Calculated properties

r2SCAN-L predicts that TaMo2Ni [R-3m, #166] has a theoretical band gap of 0.00 eV. GGA-PBEsol predicts that Hf4Si2CN [P-3m1, #164] has a bulk modulus of 182 GPa. PET-MAD-S 1.6 (machine-learned potential) gives Zr3NiO [Cmcm, #63] a volume of 16.1 Å³ per atom. rVV10 predicts that C8H18N2Te4 [C2/m] (at 0.5 GPa) has a lowest optical phonon at the zone centre (negative if imaginary) of -45.77 cm⁻¹. HSE predicts that K3OsS4 [I4/mmm] (on the lattice of Rb3OsS4) has a largest spin moment on one atom of 0.852 μB. MGGAC predicts that Ga2AlB2P5 [R3m, #160] has a theoretical band gap of 1.33 eV. PET-MAD-S 1.6 (machine-learned potential) gives K2Li4Ac2BiSb3 [Cm, #8] a bulk modulus of 22 GPa. GGA-PBEsol predicts that Pb3SSeTe [P3m1] has a lowest optical phonon at the zone centre (negative if imaginary) of 43.75 cm⁻¹. HSE predicts that MgHg2ZnTe4 [R3m, #160] has a formation energy of -0.53 eV per atom. GGA-PBEsol predicts that HfZr2N3 [P21/m, #11] has a volume of 11.7 Å³ per atom. r²SCAN gives K2BaIrO5 [Immm, #71] (at 8 GPa) a lattice constant a of 3.781 Å, a lattice constant b of 5.742 Å, a lattice constant c of 12.12 Å, a density of 6.157 g/cm³, a mean distance to the nearest neighbour of 2.148 Å and a shortest distance from Ir to its first shell of neighbours of 1.891 Å. M06-SX predicts that Ag2CrS2F [P-3m1, #164] (spins parallel) has a largest spin moment on one atom of 3.186 μB. MACE-MPA-0 (machine-learned potential) predicts that Na2InBiBr6 [R3, #146] has a volume of 35.8 Å³ per atom. r²SCAN predicts that Y2Ni6AlTl3 [C2/m] (+3% biaxial strain in the (100) plane) has a volume of 17.4 Å³ per atom. HSE06@PBE predicts that Al2GaP2As [Imm2, #44] has a theoretical band gap of 2.12 eV. PBEsol+DMFT gives Fe2ZnSi [P4/mmm, #123] a largest lasting moment of a d shell in the paramagnet of 0.525 μB, a largest instantaneous moment of a d shell of 1.705 μB and a mass enhancement of the quasiparticles of 1.666. HSE06+D3(BJ) gives C10H10I4N2Zn [P21/c, #14] (remark: doubtful: the cell isn't fully relaxed) a theoretical band gap of 2.11 eV. GGA-PBEsol predicts that RbCuF6 [R-3m] has a hole mass (harmonic mean over directions) of 4.206 m_e, a shear modulus (Hill average) of 3.90 GPa, a Young's modulus (Hill average) of 10.85 GPa, an elastic constant C11 of 27.17 GPa and an elastic constant C12 of 13.32 GPa. RS-DDH gives CdAt2 [P63mc, #186] a theoretical smallest direct gap of 2.241 eV. HSE06+D3 gives Hf2TeSeH2Br2 [Pm, #6] a theoretical band gap of 2.27 eV. r²SCAN predicts that NaSrPbNbO6 [F-43m, #216] has a formation energy of -2.32 eV per atom. rVV10 predicts that C8H7BrO2 [P-1, #2] (at 4 GPa) has a volume of 8.8 Å³ per atom. In experiments on C8H7BrO2 (P-1) at ambient pressure, the volume is 10.70 Å³/atom (173 K, diffraction). PET-OMAD-S (machine-learned potential) gives Cu2HgPbS2Te2 [Fmm2, #42] a lowest optical phonon at the zone centre (negative if imaginary) of 36.02 cm⁻¹. GGA-PBEsol predicts that 15R-ZnS [R3m, #160] (+3% biaxial strain in the (0001) plane) has a volume of 20.0 Å³ per atom. Measurements on unstrained ZnS (15-layer polytype, R3m) find a volume of 19.85 Å³/atom (diffraction).